Computed values

With HSE06, we obtain for K2Nb3Tc3Te6 (P-6) a theoretical minimum direct band gap of 1.05 eV.
Calculations on KAg2NbSe4 (Ama2) with HSE06 yield a theoretical minimum direct band gap of 2.16 eV.
With HSE06, we obtain for F₆GaLiTl₂ (Fm3̄m) a theoretical minimum direct band gap of 5.46 eV, a theoretical E_g^SOC of 5.26 eV, a D_calc of 6.94 g/cm3 and a decomposition energy ΔE_d (compound minus competing phases) of 23 meV per atom.
Calculations on ClInLa₂Te₄ (Pbam) with HSE06 yield a theoretical minimum direct band gap of 0.85 eV.
With r2SCANh, we obtain for ordered ZnSiAs₀.₅P₁.₅ (C2) a theoretical minimum direct band gap of 1.96 eV, a D_calc of 3.78 g/cm3 and a decomposition energy ΔE_d (compound minus competing phases) of 4 meV per atom.
Calculations on Ca2TiO4 (Fd-3m) with HSE06 yield a theoretical minimum direct band gap of 5.85 eV.
Calculations on α-FSY with HSE06 yield a theoretical minimum direct band gap of 2.28 eV.
Calculations on AgFeO₂ (I4̄m2) with r2SCAN+U yield a theoretical minimum direct band gap of 1.77 eV. When AgFeO2 (3-layer polytype, R-3m) is measured, the optical gap is 1.82 eV (powder, diffuse reflectance).
With r2SCAN+U, we obtain for clinopyroxene CrGe₂NaO₆ a theoretical minimum direct band gap of 3.10 eV.
Calculations on AgS₆Se₃ (C2) with PBE yield a theoretical minimum direct band gap of 1.53 eV.
Calculations on Ba₂CaO₆U (R3̄) with HSE06 yield a theoretical minimum direct band gap of 4.14 eV.
Calculations on AgBr₂K (Cmcm) with HSEsol yield a theoretical minimum direct band gap of 3.23 eV, a D_calc of 4.07 g/cm3 and a decomposition energy ΔE_d (compound minus competing phases) of 12 meV per atom.
With r2SCAN, we obtain for F₃W (R3̄c) a theoretical minimum direct band gap of 2.57 eV.
Calculations on Au₃Cs₃Sb₂ (Cmce) with r2SCAN yield a theoretical minimum direct band gap of 1.42 eV.
With HSE06, we obtain for CsCuTe₄ (P2₁2₁2₁) a theoretical minimum direct band gap of 1.64 eV.
Calculations on CsHgSbSe3 (Cmcm) with HSE06 yield a theoretical minimum direct band gap of 1.17 eV. Measurements on it find a band gap of 1.6 eV (powder, diffuse reflectance).
Calculations on Ba₂Bi₄O₁₁Rb₂ (Pmm2) with r2SCAN yield a theoretical minimum direct band gap of 1.09 eV.
Calculations on KNZn (P6̄m2) with r2SCAN yield a theoretical minimum direct band gap of 0.16 eV.
Calculations on O₃PtTl (Fd3̄m) with r2SCAN yield a theoretical minimum direct band gap of 0.29 eV.
With HSE06, we obtain for AlF₄Li (P2₁/c) a theoretical minimum direct band gap of 10.14 eV, a D_calc of 3.08 g/cm3 and a decomposition energy ΔE_d (compound minus competing phases) of 18 meV per atom.
With r2SCAN, we obtain for As₂BaSr₂ (Pnma) a theoretical minimum direct band gap of 1.05 eV.
With HSE06, we obtain for AuRbTe₂ (P4/mbm) a theoretical minimum direct band gap of 1.74 eV.
With r2SCAN+U+rVV10, we obtain for Cl₄FeLi (P2₁/c) a theoretical minimum direct band gap of 2.05 eV.
With r2SCAN, we obtain for F₅Li₃Pd (Cmcm) a theoretical minimum direct band gap of 1.44 eV.